{"compound": "Sc32RuBi15Sb16", "space_group": "#221", "method": "r2SCAN+rVV10", "magnetic moment [μB/atom]": 0.00}
{"compound": "Co2GaAl", "space_group": "#225", "method": "DFT (r2SCAN)", "formation energy [eV/atom]": -0.36}
{"compound": "Ni2Ga2Si", "space_group": "#164", "method": "DFT (r2SCAN)", "magnetic moment [μB/atom]": 0.00}
{"compound": "thortveitite-type indium germanate", "space_group": "#12", "method": "DFT (r2SCAN)", "magnetic moment [μB/atom]": 0.00}
{"compound": "La2SmInSbAs2", "space_group": "#129", "method": "DFT (r2SCAN)", "remark": "4f moments left out", "magnetic moment [μB/atom]": 0.00}
{"compound": "MnCoAs2(01-11) slab", "space_group": "#164", "method": "DFT (r2SCAN)", "surface energy [J/m2]": 1.02}
{"compound": "BaSr2Sc6Zr6Sb6S3", "space_group": "#71", "method": "DFT (r2SCAN)", "magnetic moment [μB/atom]": 0.00}
{"compound": "alpha-gallium oxyhydroxide", "measured": "GaO(OH) (α, Pnma): optical gap = 5.27 eV (direct allowed transition, sol-gel dip-coated film on quartz, UV-VIS absorption)", "method": "hybrid DFT (HSE06)", "calculated band gap [eV]": 5.24}
{"compound": "NaV8S10", "space_group": "#25", "method": "DFT (r2SCAN)", "remark": "the magnetic order is undecided", "largest atomic moment [μB]": 2.14, "magnetisation [T]": 0.00, "lead of parallel spins over the best other order [meV per magnetic atom]": -120}
{"compound": "MgBe2(PO4)2", "space_group": "P-3", "method": "DFT (r2SCAN)", "magnetic moment [μB/atom]": 0.00}
{"compound": "Ca2SnO4", "space_group": "Pbam", "measured": "volume = 13.02 Å³/atom (diffraction)", "method": "DFT (r2SCAN)", "volume [Å³/atom]": 13.0}
{"compound": "Pd4In3Sn", "space_group": "#146", "method": "DFT-PBEsol", "formation energy [eV/atom]": -0.55}
{"compound": "beta-BaZn2As2", "space_group": "#139", "system": "start: HSE06", "method": "G0W0@HSE06", "least direct gap by G0W0 from HSE06 [eV]": 1.05, "excess of the least direct gap over the band gap by G0W0 from HSE06 [eV]": 0.46}
{"compound": "Si2Se3S", "space_group": "#24", "method": "r2SCAN+rVV10", "volume [Å³/atom]": 24.0}
{"compound": "La3TiO6(201) slab", "space_group": "#36", "method": "r2SCAN+U+rVV10", "surface energy [J/m2]": 1.02}
{"compound": "Sr3LaTi4O12(201) slab", "space_group": "#204", "method": "DFT (r2SCAN)", "surface energy [J/m2]": 1.56}